Simulation summary

K2PtH4 (I4/mmm), (100) surface, t_film = 5.7 Å by DFT (PBE) → CBM depth below vacuum 1.43 eV
RuNiGaAl (P4mm), (110) surface, t_film = 8.4 Å by DFT (PBE) → average DOS within approximately ±0.2 eV of the Fermi level 0.541 states/eV per atom
KO3Br (R3m), (11-20) surface, 5.9 Å film by DFT (PBEsol) → valence band maximum below the vacuum level 6.65 eV
AlInGa2P3As (Pm) by r2SCAN meta-GGA → V/N 22.4 Å³ per atom
Cd2Zn4Se3Te3 (P3m1) by PBE+D3(BJ) (remark: doubtful: it includes the strain energy of another functional's geometry) → formation energy per atom -0.45 eV/atom
Li2Zn2AsP (P-4m2) by DFT-LDA → V/N 15.4 Å³ per atom
Ge3SiO8 (P2/m) by rigid-ion Morse (force field) → G_Hill 156.5 GPa, isotropic Young's modulus in the Voigt–Reuss–Hill (VRH) scheme 397.6 GPa, Voigt-Reuss-Hill Poisson ratio ν_VRH 0.270, polycrystalline longitudinal sound velocity 9.368 km s⁻¹, S-wave velocity of the polycrystalline material 5.256 km s⁻¹, θD^el 833.1 K
Cd4ZnTe5 (Imm2) by DFT (PBE) → electron effective mass 0.06 m_e
ullmannite (NiSbS), point defect Se(S), substituted fraction x = 1/8 by DFT (PBEsol) → average DOS within approximately ±0.4 eV of the Fermi level 0.434 states/eV per atom
1T-PtSe2, nanosheet, 5 monolayers by DFT-LDA → average DOS within approximately ±0.2 eV of the Fermi level 0.218 states/eV per atom
Al2InGa5As8 (Cm) by DFT-LDA → V/N 22.9 Å³ per atom
ScGe2SbTe5 (P3m1), Cl substituting for Te (next to 6 Ge), 5% Cl by r²SCAN+rVV10 (remark: doubtful) → cell spin magnetic moment 0.327 Bohr magnetons, largest atomic spin magnetic moment 0.013 Bohr magnetons
Cs2O (R-3m), neutral point defect v(Cs), O-rich environment, 36 atoms per supercell by r2SCAN meta-GGA (remark: doubtful: it includes the strain energy of another functional's geometry) → defect formation energy 0.57 eV
SnSiGeO6 (P1) by MACE-MPA-0 (machine-learned potential) → G_Hill 21.52 GPa, isotropic Young's modulus in the Voigt–Reuss–Hill (VRH) scheme 52.04 GPa, maximum zone-centre vibrational frequency of the computational cell 939.1 cm⁻¹, Voigt-Reuss-Hill Poisson ratio ν_VRH 0.209, polycrystalline longitudinal sound velocity 3.918 km s⁻¹, S-wave velocity of the polycrystalline material 2.376 km s⁻¹
CdZnO2 (P3m1), (11-20) surface, 10.1 Å film by HSE03 → calculated band gap Eg 1.83 eV
Fe2PtNi (Pmmm) by MACE-MPA-0 (machine-learned potential) → V/N 12.9 Å³ per atom
WMoSeTe3 (P3m1) by HSE06@PBE → calculated width of the largest electronic gap close to EF 1.108 eV, calculated HOMO-LUMO energy gap ΔEHL 1.108 eV
CuAu2 (C2/c), (001) surface, t_film = 9.1 Å by DFT-LDA (remark: doubtful: it includes the strain energy of another functional's geometry) → specific surface energy 1.54 J/m2
TiPtSe3Te (Cm), nanosheet, 4 monolayers by r2SCAN meta-GGA → average DOS within approximately ±0.2 eV of the Fermi level 0.204 states/eV per atom
WMo2Si6 (C222), neutral point defect W(Mo), pure-element reservoirs, 36-atom supercell by r2SCAN meta-GGA → defect formation energy 0.60 eV
FeB-type TiSi, (100) surface, t_film = 12.9 Å by PBE+D2 (remark: doubtful: it includes the strain energy of another functional's geometry) → specific surface energy 2.82 J/m2
SnGeSe4 (P2/m), nanosheet, 4 monolayers by PBE+D3 → valence band maximum below the vacuum level 5.68 eV
InGaPSb (Pm), Pb substituting for In (site 1 of 2), 1 in 8 by PBE+D3(BJ) → calculated HOMO-LUMO energy gap ΔEHL 0.000 eV
In3Ga3Se4Te2 (Cm), nanosheet, 1L by HSE06@PBE → calculated smallest direct gap 2.181 eV
rock-salt TiC by DFT (PBEsol) → V/N 9.9 Å³ per atom [observed: volume = 10.13 Å³/atom (diffraction)]
TaAs (I4_1md), (100) surface, t_film = 5.1 Å by PET-OMat-S+D3(BJ) (machine-learned potential) → specific surface energy 2.90 J/m2
wurtzite AlP (P6_3mc), (10-10) surface, t_film = 16.6 Å by PBE+D3(BJ) (remark: doubtful: it includes the strain energy of another functional's geometry) → specific surface energy 1.09 J/m2
BaAl2B2O7 (R32) by DFT (PBEsol) → formation energy per atom -2.87 eV/atom
GeSiC (P3m1), (11-20) surface, t_film = 6.7 Å by DFT (PBE) → average distance from each atom to its closest neighbor 1.923 Å, slab thickness between the outermost nuclei 7.387 Å, separation of the closest pair of atoms 1.836 Å
GaPO4 (I-4), (100) surface, t_film = 9.9 Å by r2SCAN meta-GGA → CBM depth below vacuum 5.05 eV
CdHgSeTe (R3m), Sb substituting for Se, 1 in 7 by SevenNet-0 (machine-learned potential) → substitution energy E_sub 0.57 eV
TaAg3 (Pm-3m), (111) surface, t_film = 9.6 Å by WC (remark: doubtful: it includes the strain energy of another functional's geometry) → specific surface energy 1.20 J/m2